First-principles data

| Compound | Space group | System | Functional | Remark | Result | experimental value |
|---|---|---|---|---|---|---|
| BaBiSbB2O7 | #146 | - | r2SCAN | - | effective mass of electrons 0.62 m_0 | - |
| Ba3GeO5 | #215 | - | HSE06 | - | calculated bandgap 3.83 eV | - |
| Sc6Cu2ZnAg3 | #107 | - | PBEsol | - | heat of formation -0.30 eV atom⁻¹ | - |
| C4H5N3O2 | P1 | - | HSE06+D3 | - | calculated bandgap 3.39 eV | - |
| C16H4F10N4 | #2 | P = 1 GPa | MACE-MPA-0+D3(BJ) (machine-learned potential) | - | volume 10.1 Å^3/atom | C16H4F10N4 (P-1) at ambient pressure: volume 10.82 Å³/atom (100 K, diffraction) |
| MnTe | F-43m | -1.5% biaxial strain in the (111) plane | PBEsol | - | net magnetic moment μ 2.42 μB per atom | - |
| Ti2NbB4 | #71 | - | MS0 | - | heat of formation -0.86 eV atom⁻¹ | - |
| WC | Fm-3m | - | PBEsol | - | volume 10.3 Å^3/atom | WC (P-6m2): volume 10.38 Å³/atom (300 K, diffraction) |
| Ti3VMo4Pd4 | P-1 | - | HSE12s | doubtful: it includes the strain energy of another functional's geometry | configurational energy (I4mm ordering taken as zero) -3.896 meV atom⁻¹ | - |
| Mg2AlSbN4 | Pmn21 | -0.75% uniaxial strain along [001] | r2SCAN | - | effective mass of electrons 0.25 m_0 | - |
| Ir4HgGa3 | #123 | same cell size and shape as Ir4ZnGa3 | HSE06 | - | DOS near E_F (about ±0.2 eV) 0.116 states/eV per atom | - |
| InSnO3 | #162 | - | PBEsol+D3 | - | calculated E_g^dir 1.130 eV | - |
| LaCoSi2 | #63 | - | PBEsol | - | volume 17.4 Å^3/atom | - |
| ZnSnSSe | #186 | - | vdW-DF-cx | - | hole eff. mass (directional harmonic avg.) 0.555 m_0 | - |
| MnCo2B4 | #71 | - | PBEsol | - | Voigt–Reuss–Hill shear modulus 166.1 GPa; modulus of elasticity (Hill average) 422.6 GPa; VRH Poisson's ratio 0.273; longitudinal sound speed in the polycrystalline material 8.794 km s⁻¹; aggregate shear-wave velocity V_S 4.917 km s⁻¹; Debye temperature from elastic constants 833.9 K | - |
| Ta2SiC | P63/mmc | on the lattice of Zr2SiC | r2SCAN | - | DOS near E_F (about ±0.2 eV) 0.381 states/eV per atom | - |